Calculated properties

Calculations on MoTeS [P21/m] with a Pourbaix diagram (r2SCAN+D4, with tabulated energies of ions and oxides) yield a share of its atoms other than O and H that dissolve or leave as gas at pH 0 and 0 V of 67 % and a volume of the solids with oxygen that it turns into at pH 0 and 0 V, over its own of 0.0.